Li<sub>2</sub>MnO<sub>2</sub> [Immm]
functional: r2SCAN+rVV10
formation enthalpy: -1.98 eV atom⁻¹

KCrF<sub>3</sub> [I4/mcm]
functional: r2SCAN+rVV10
calculated density: 3.43 g/cc
decomposition energy ΔE<sub>d</sub> (compound minus competing phases): 74 meV/atom
energy of cohesion: 4.37 eV atom⁻¹

K<sub>3</sub>IrO<sub>2</sub> [P4<sub>2</sub>/mnm]
functional: r²SCAN
formation enthalpy: -1.06 eV atom⁻¹

Hf2CBr2 [R-3m]
functional: r2SCAN+rVV10
calculated density: 9.01 g/cc
energy of cohesion: 6.20 eV atom⁻¹
density of states at the Fermi level: 0.19 per eV per atom

OsBeSi [P4/nmm]
functional: r²SCAN
K<sub>0</sub>: 235 GPa

Co<sub>2</sub>(OH)<sub>3</sub>Br [R-3m]
functional: PBEsol+DMFT at 600 K
percentage of magnetic-ion-derived states at the poorer edge of the DMFT gap E<sub>g</sub>, reported as 0 if E<sub>g</sub> is zero or set by a wide band: 85 %
site-averaged persistent magnetic moment μ_Co in DMFT: 2.9 Bohr magnetons

BaZn<sub>2</sub>SnSb [P4/nmm]
functional: r²SCAN
net magnetic moment μ: 0.00 μ_B/atom

Sc3Pt5 [P4/mmm]
functional: GGA-PBE
formation enthalpy: -1.09 eV atom⁻¹

Zr<sub>2</sub>Ir<sub>2</sub>BiSb [P3m1]
functional: HSE
calculated bandgap: 1.52 eV

BeSiO<sub>3</sub> [Aem2], temperature: 1200
functional: PET-MAD corrected by r2SCAN
average coefficient of linear thermal expansion between 300 K and 1200 K from MD simulations using a DFT-corrected machine-learning potential: 9.6 ×10⁻⁶ K⁻¹
max-to-min spread Δα of the lattice-parameter expansion coefficients between 300 and 1200 K in MD simulations using a DFT-corrected interatomic potential: 12.0 ×10⁻⁶ K⁻¹
magnitude of the mean linear thermal expansion coefficient from 300 to 1200 K: 9.6 ×10⁻⁶ K⁻¹

C15 NaPt2 [Fd-3m]
functional: rev-vdW-DF2
mean atomic volume: 17.8 A^3/atom
observed: volume 17.45 Å³/atom (diffraction)

KNb<sub>4</sub>O<sub>5</sub>F [P4/mmm]
functional: GGA-PBE
formation enthalpy: -2.32 eV atom⁻¹